Computed values

monoclinic Al2InAs2Sb (Cm, #8), cell parameters taken from InAl2P2Sb | HSE06 | calculated band gap 1.67 eV
Au3AgIn3Sb2 (F222) | HSE06 | calculated band gap 0.00 eV
CuO2F (C2221), on the lattice of AuO2F | HSE06+D3(BJ) | calculated band gap 1.38 eV
monoclinic GaSb2Se (C2/m, #12), initial space group C2/m | HSE06 | calculated band gap 0.67 eV
tetragonal PtTiSr2O6 (I4/m, #87) | N12-SX | calculated band gap 2.72 eV
CaPbTl2Se2I2 (R3m), on the lattice of CaPbTl2Se2Br2 | HSE06 | calculated band gap 1.40 eV
wurtzite GaP (P63mc) | EV93 | calculated band gap 1.78 eV; vs observed: GaP (P63mc): band gap 2.19 eV (nanostructure, film, 10 K, photoluminescence excitation)
orthorhombic GaTlLi2Se4 (Ama2, #40) | CAM-B3LYP | calculated band gap 3.36 eV